First-principles data

According to HSE, CuAg (Pmma) (on the lattice of AgAu) has a calculated E_gap of 0.00 eV.

According to HSE, BeZnSiGeAs4 (C2) (C2 order) has a calculated E_gap of 1.46 eV.

At the non-SCC DFTB+LJ (tight binding) level, BNH2 (P4_32_12) (at 2 GPa) shows a calculated E_gap of 5.79 eV.

According to DFT-LDA, Sb2AsS2 (C2/m) (+4.5% biaxial strain in the (100) plane, other dimensions held) has a calculated E_gap of 0.42 eV.

At the mBJ level, trigonal Se (P3_121) (+4.5% shear strain between [11-20] and [0001]) (remark: doubtful: the result may owe much to the strain of another method's geometry) shows a calculated E_gap of 1.68 eV. In the lab, unstrained Se (hexagonal selenium, P3121) shows a band gap of 1.8 eV (quoted experimental value).

According to PBEsol+DMFT, CdMn3Se2Te2 (R3m) (on the lattice of CdZn3Se2Te2) has a calculated E_gap of 1.02 eV.

At the r²SCAN level, Na2TlInBr4 (Imma) shows a calculated E_gap of 2.65 eV.

At the HSE level, LuNdO2 (R-3m) shows a calculated E_gap of 0.00 eV.

According to HSEsol, CrSCl (Pmmn) has a calculated E_gap of 1.93 eV.

According to mTASK, LaRuPbSi (P21/m) has a calculated E_gap of 0.00 eV.

According to HSE, BaZrN2 (P4/nmm) has a calculated E_gap of 2.11 eV. In the lab, BaZrN2 (P4/nmm) shows a band gap of 1.97 eV (polycrystal, optical absorption edge).

At the r²SCAN level, Ti3TaC2N2 (R-3m) (+1.5% biaxial strain in the (10-10) plane) shows a calculated E_gap of 0.00 eV.

According to evGW0@r2SCAN, Ag2CdSnS4 (Ama2) has a calculated E_gap of 0.90 eV.

At the HSE level, Mg4IrCu3 (P4/mmm) shows a calculated E_gap of 0.00 eV.

At the PBEsol+DMFT level, Sc3CoZn2 (P4/mmm) shows a calculated E_gap of 0.00 eV.

At the r²SCAN level, BeO (P42/mnm) (-2% uniaxial strain along [100]) shows a calculated E_gap of 8.14 eV. Measurements on unstrained BeO (wurtzite, P63mc) find a band gap of 10.6 eV.